First-principles data

1T-PtSe2 (space group P-3m1), +1.2% isotropic strain within the (0001) plane
functional: r²SCAN+rVV10
remark: doubtful: it relaxed to a cell whose proportions differ from the given one's by over 8%
V/N: 21.1 Å^3/atom
lab value: unstrained PtSe2 (P-3m1): volume = 20.18 Å³/atom (diffraction)

Pb2ZrTiO6 (space group Pmm2), -1.5% isotropic strain within the (001) plane
functional: SevenNet-0 (machine-learned potential)
V/N: 14.6 Å^3/atom